| Compound | Symmetry | System | experiment | Functional | Remark | Result |
|---|---|---|---|---|---|---|
| Ga2S2Te | I41md | at 2 GPa | - | revPBE | - | calculated smallest direct gap 2.209 eV |
| SnSi2CGe2 | P3m1 | - | - | PBE | - | lattice constant a 3.786 Å; lattice constant c 9.739 Å; density 4.562 g/cm³; mean distance to the nearest neighbour 2.298 Å |
| Bi2GeTe4 | R3m | - | Bi2GeTe4 (R-3m): formation enthalpy = -114 kJ/mol | rVV10 | - | energy of formation -0.2 eV/atom |
| Ga3InO6 | R3 | -2.4% equibiaxial strain in (0001) | - | PBEsol | - | lattice constant a 5.012 Å; lattice constant c 13.98 Å; density 6.879 g/cm³; mean distance to the nearest neighbour 1.934 Å; shortest distance from O to its first shell of neighbours 1.908 Å; longest distance from O to its first shell of neighbours 2.247 Å |
| FeNiPdPt | Pmmm | +2.4% equibiaxial strain in (100) | - | PBE | - | calculated band gap 0.0 eV |
| Ag2GaAlO4 | P-3m1 | - | - | PBEsol | without LO-TO splitting | top optical phonon 722 cm-1 |
| MgO2Zn | R-3m | +1.2% strain applied along the [0001] axis | - | PBE | - | mean electron mass 0.26 m_e |
| Ag2Ni3Sn2 | C2/m | -1.2% biaxial strain in the (001) plane | - | PBEsol | - | volume 16 Å³/atom |
| BC2N | P2221 | -2.4% equibiaxial strain in (010) | - | PET-MAD-S 1.6 (machine-learned potential) | - | volume 6 Å³/atom |
| MoSeTe | P63mc | - | - | PBE+D3(BJ) | - | mean electron mass 0.49 m_e |
| NbW | Cmmm | - | - | SevenNet-l3i5 (machine-learned potential) | - | bulk modulus 245 GPa |
| β-titanium | - | - | volume = 17.68 Å³/atom (298 K, diffraction) | GFN1-xTB (tight binding) | - | volume 18 Å³/atom |